Formula  Space group  Theory  Calculated electronic band gap [eV]  expt.
calcite-type ZnCO$_{3}$  -  GW (G₀W₀@PBE)  5.95  -
h-BN  P63/mmc  PBE0  5.57  band gap = 6.08 eV (hexagonal layered, two-photon excitation spectroscopy)